Computed values

Crystal	Space group	Functional	a-axis lattice constant [Å]	Cell parameter along the b axis [Å]	Cell parameter along the c axis [Å]	Lattice parameter β [degrees]	experiment
Ag7PbP3S12	#14	optB86b-vdW	10.806	9.769	21.224	118.94	-
szomolnokite (FeSO4·H2O)	C2/c	BEEF-vdW	7.127	7.779	7.800	115.43	a = 7.086, b = 7.554, c = 7.78 Å (monoclinic kieserite type (alpha), single crystal, 293 K, C2/c setting, single-crystal XRD, on the paper's own axes)